Calculated properties

compound & space group & system & lab value & method & remark & result \\
\hline
HBr phase III & - & - & volume 23.36 Å³/atom (diffraction) & r2SCAN+D3(BJ) & doubtful & volume 22.0 Å³ per atom \\
GaSe & P6$_3$/mmc, No. 194 & - & - & RPA@r2SCAN & - & energy relative to the I4/mmm structure 181.3 meV/atom \\
FeLaO$_3$ & Imma, No. 74 & +0.8% (001) biaxial strain & - & SevenNet-l3i5 (machine-learned potential) & - & energy relative to the unstrained cell 1.229 meV/atom; mean in-plane stress, positive in tension 1.952 GPa \\
SrBaCl$_4$ & P4/mmm, No. 123 & +2.4% (110) biaxial strain & - & DFT (LDA) & - & hole mass (harmonic mean over directions) 1.095 m_e; energy relative to the unstrained cell 8.033 meV/atom; mean in-plane stress, positive in tension 1.887 GPa \\